crystal; symmetry; case; functional; remark; result; experimental value
Zr₂CS MAX phase; -; -; DFT-r2SCAN; -; "length of lattice vector a 3.428 Å; c-axis length 12.20 Å; crystal density 6.061 g/cm^3; average nearest-neighbor distance ⟨dNN⟩ 2.418 Å; average distance between S and its 6 nearest neighbours 2.693 Å"; a = 3.412, c = 12.145 Å (powder XRD), density = 6.2 g/cm³ (theoretical density from lattice parameters)
Sb2TaNbC4; P3m1; 2 + 2 superlattice; vdW-DF2; -; calculated band gap 0.00 eV; -
HfZrTi₂N₂; Pm; 1:1 superlattice; PET-MAD-S 1.6 (machine-learned potential); -; "polycrystalline shear modulus in the Voigt-Reuss-Hill approximation 111.9 GPa; E_VRH 277.7 GPa; max. Γ phonon freq. (computed cell) 566.2 1/cm"; -
LaYCF; R3̄m; 2:2 superlattice; optB88-vdW; -; cell volume per atom 18.0 Å³ per atom; -
cubic LaTiO3; Pm-3m; -; DFT-PBE; -; ΔHf -3.17 eV/atom; -
LaYGe4; P6/mmm; 2 + 2 superlattice; DFT-PBEsol; -; average DOS within approximately ±0.4 eV of the Fermi level 0.532 states/eV per atom; -
HfZrSO; P3m1; 1 + 1 superlattice; DFT-PBEsol; -; cell volume per atom 14.3 Å³ per atom; -
In₂AlGaAs₂P₂; Pmm2; 1:1 superlattice; DFT-PBEsol; -; average distance between Ga and its 4 nearest neighbours 2.432 Å; -
ordered Cd₀.₅Hg₀.₅Te; P3m1; -; SevenNet-0+D3(BJ) (machine-learned potential); -; cell volume per atom 35.1 Å³ per atom; -
Ba₄BiSb; I4mm; 1:1 superlattice; DFT-r2SCAN; -; "crystal density 5.479 g/cm^3; average nearest-neighbor distance ⟨dNN⟩ 3.593 Å; length of lattice vector a 5.279 Å; c-axis length 19.14 Å; average distance between Bi and its 9 nearest neighbours 3.749 Å; average distance between Sb and its 9 nearest neighbours 3.723 Å"; -
MgCuCo₂N; P4/mmm; 2:2 superlattice; DFT-PBE; -; "crystal density 6.069 g/cm^3; length of lattice vector a 4.103 Å; c-axis length 14.29 Å"; -
cubic SrTiO₃; Pm3̄m; -; DFT-PBEsol; -; average electron effective mass 0.54 m₀; electron mass = 1.3 m_e (density-of-states, degenerate n-type, Schottky barrier tunnelling)
Sr2Ca2As2O; I4/mmm; 1 + 1 superlattice; MACE-MPA-0+D3(BJ) (machine-learned potential); -; ΔHf -1.65 eV/atom; -
Bi2Te2S; -; sheet, two layers, parallel, Te over S; PBE+D3(BJ); -; VBM depth below vacuum 5.08 eV; -
GaS; -; 2D sheet, bilayer, one layer rotated by 180°, S at the hollow site; HSE06@PBE; -; electron affinity 3.54 eV; -
perovskite CsCdF₃; -; -; PET-MAD-S 1.6 (machine-learned potential); -; cell volume per atom 17.9 Å³ per atom; -
NiFe; P6̄m2; -; DFT-PBEsol; -; "length of lattice vector a 2.472 Å; c-axis length 4.059 Å; crystal density 8.855 g/cm^3; average nearest-neighbor distance ⟨dNN⟩ 2.472 Å; average distance between Fe and its 12 nearest neighbours 2.476 Å"; NiFe (tetrataenite, P4/mmm): density = 8.28 g/cm³
MoSe₂; -; 2D sheet, 2L, θ = 180°, Se atop Mo; PBE+D3(BJ); -; "length of lattice vector a 3.277 Å; average nearest-neighbor distance ⟨dNN⟩ 2.527 Å; thickness between the outermost atoms 9.730 Å; spacing d between monolayer centers in the bilayer 6.379 Å"; -
CsCaBr3; P63/mmc; -; PET-OMAD-S+D3(BJ) (machine-learned potential); -; ΔHf -2.24 eV/atom; -
AlPS₂Se₂; P4̄; -; PET-MAD-S 1.6+D3(BJ) (machine-learned potential); -; cell volume per atom 25.8 Å³ per atom; -
MoTe₂; -; 2D sheet; rev-vdW-DF2; -; VBM depth below vacuum 5.13 eV; -
ordered In₀.₅Al₀.₅Sb; R3m; -; r2SCAN+D4; -; calculated band gap 0.64 eV; -
ordered In₀.₅Ga₀.₅S; -; 2D sheet, bilayer, one layer rotated by 180°, S directly above S; PBE+D3(BJ); doubtful; VBM depth below vacuum 5.81 eV; -
ordered Ga₀.₅Al₀.₅Bi; P3m1; -; revPBE+D3(BJ); -; average DOS within approximately ±0.4 eV of the Fermi level 0.065 states/eV per atom; -
BaSrPt₂Al₂; Pmm2; 1:1 superlattice; PET-OMat-S (machine-learned potential); -; "polycrystalline shear modulus in the Voigt-Reuss-Hill approximation 11.34 GPa; E_VRH 31.69 GPa; νH 0.397; polycrystalline P-wave velocity 3.075 km s⁻¹; transverse elastic wave velocity in the polycrystal 1.273 km s⁻¹; elastic Debye temperature θD 143.9 K"; -
Fe₆NiPt; P4/mmm; 1:1 superlattice; EAM (force field); doubtful: it relaxed to a cell whose proportions differ from the given one's by over 8%; "polycrystalline shear modulus in the Voigt-Reuss-Hill approximation 79.43 GPa; E_VRH 209.5 GPa; elastic stiffness constant C11 338.2 GPa; elastic stiffness constant C12 84.23 GPa; elastic stiffness constant C13 164.7 GPa; elastic stiffness constant C33 234.6 GPa"; -
Zn₂PBr; -; 2D sheet, 2L, θ = 180°, Br atop P; PBE+D3(BJ); doubtful; electron affinity 4.12 eV; -
CoTe2; -; sheet; MS2; doubtful: it includes the strain energy of another functional's geometry; ΔHf -0.27 eV/atom; -
Zr₂S₂SeTe; Cm; -; rev-vdW-DF2; -; calculated band gap 0.00 eV; -
CuPt; P4/mmm; 1 + 1 superlattice; RPBE; -; "intraband plasma frequency ωp (isotropic average) 6.574 eV; unscreened plasma energy in the basal plane 6.909 eV; free-carrier plasma energy in the c direction 5.848 eV; orientation-averaged ρλ product 7.094 10⁻¹⁶ Ω m²; bulk resistivity × MFP, basal plane 6.228 10⁻¹⁶ Ω m²; product of resistivity and electron mean free path along the c direction 9.828 10⁻¹⁶ Ω m²"; -
siderite (FeCO₃); -; -; DFT-r2SCAN; -; "average DOS within approximately ±0.4 eV of the Fermi level 0.515 states/eV per atom; spin polarization P close to the Fermi level -100 %; highest spin moment of any atom 3.669 μ_B"; ordered moment = 5 μB (calcite type, for Fe, neutron diffraction)
ScGaAl₂O₆; Cm; 1:1 superlattice; MACE-MPA-0 (machine-learned potential); -; "polycrystalline shear modulus in the Voigt-Reuss-Hill approximation 75.57 GPa; E_VRH 196.3 GPa; max. Γ phonon freq. (computed cell) 724.8 1/cm"; -